CuZnAs(111) surface (F-43m, No. 216) / DFT (PBE) / specific surface energy: 0.19 J/m^2
CuInSe2:Zn (N_Zn = 10^17.2 cm⁻³, T_growth = 600 °C, anion share = 1, Cu share = 1) / VASP (PBEsol with hybrid band edges) / log₁₀(p/cm⁻³): 17.22 / acceptor binding energy: 0.0546 eV / chemical-potential supersaturation: -0.783 eV
WPt(101) surface (P4/mmm, No. 123) / DFT (PBE) / vacuum work function: 5.13 eV
Si: silicon with 2 C, 1 N and 1 H added, and 1 Si removed, structure 3b1be9 / our DFT code (PBEsol) / net change in energy since the start: -0.49 eV
MnP-type IrSi (Pnma) / DFT (r2SCAN) / calculated density: 12.95 g/cm^3 / formation energy ΔEcp relative to the most competing phases: -28 meV atom⁻¹ / cohesion energy: 6.63 eV per atom / density of states at the Fermi energy: 0.35 per eV per atom; vs lab value: density = 13.1 g/cm³
MoIrSi (Pnma) / DFT (r2SCAN) / magnetization M: 0.00 μ_B/atom
+1.5%-strained NC–Si(NH)–O–Si–H dimer structure / DFT (PBE) / ΔE(strain + steric): 0.98 eV per dimer / ionization energy: 6.69 eV
Na2O2 (sodium peroxide) (P6_3/mmc, No. 194) / DFT (r2SCAN) / volume: 12.2 Å^3/atom; vs lab value: Na2O2 (P-62m): volume = 12.40 Å³/atom (diffraction)